Computed values

BiK2Tl (space group P63/mmc)
functional: DFT-PBE
formation energy: -0.27 eV atom⁻¹

NaO4Pt3 (space group Pm-3n)
functional: DFT-r2SCAN
net spin moment: 0.00 Bohr magnetons per atom

Zn4ThN4 (space group P-3m1)
functional: DFT-HSE06
calculated bandgap: 0.43 eV

KNiO9P3 (space group R3)
functional: DFT-PBE
net spin moment: 0.14 Bohr magnetons per atom

B4NpRe (space group Cmmm), no spin
functional: DFT-r2SCAN
cell volume per atom: 10.0 A^3/atom

beta-Cl3Ti
functional: rev-vdW-DF2
cell volume per atom: 23.6 A^3/atom
measured: volume = 24.77 Å³/atom (diffraction)

BNaSe2 (space group C2/m)
functional: DFT-r2SCAN
rigidity modulus: 5.8 GPa

NaO2PbTl (space group C2/m)
functional: DFT-HSE06
calculated bandgap: 1.50 eV

BNbO4 (space group I41/amd)
functional: DFT-PBE
rigidity modulus: 144 GPa
Young's modulus: 363 GPa

Ge4Ir3V (space group Pm)
functional: DFT-r2SCAN
maximum local magnetic moment: 1.74 Bohr magnetons
μ_0M: 0.00 T
spin polarization ratio at the Fermi energy (absolute value): 0.0 %
energy gain of the FM state over the most stable alternative spin configuration: -42 meV per magnetic atom

Ba2F3I3Pb (space group P4/nmm)
functional: r2SCAN+rVV10
cell volume per atom: 27.4 A^3/atom

Tl2ZnBr4 (space group P42/mcm)
functional: r2SCAN+rVV10
formation energy: -0.97 eV atom⁻¹

BeF4Li2 (space group Fd-3m), ion: Li, by: vacancy
functional: the learned potential PET-MAD (on structures that the potential relaxed and DFT didn't)
Li vacancy migration barrier from a machine-learned potential: 0.19 eV
Li vacancy migration barrier for 3D diffusion (machine-learning potential): 0.19 eV

Mg6Ni3Ru (space group R32)
functional: DFT-r2SCAN
calculated density: 4.44 g/cm^3
energy relative to competing phases: 109 meV per atom
cohesive energy (E_coh): 3.08 eV atom⁻¹
electronic density of states at the Fermi level N(E_F): 0.61 per eV per atom

Ag2Cl7Rb3 (space group I4/mmm)
functional: r2SCAN+rVV10
calculated density: 3.61 g/cm^3
energy relative to competing phases: 1 meV per atom
cohesive energy (E_coh): 3.02 eV atom⁻¹
electronic density of states at the Fermi level N(E_F): 0.18 per eV per atom

Cs2GaLiP2 (space group Ibam)
functional: DD-r2SCANH with spin-orbit coupling
calculated bandgap: 2.36 eV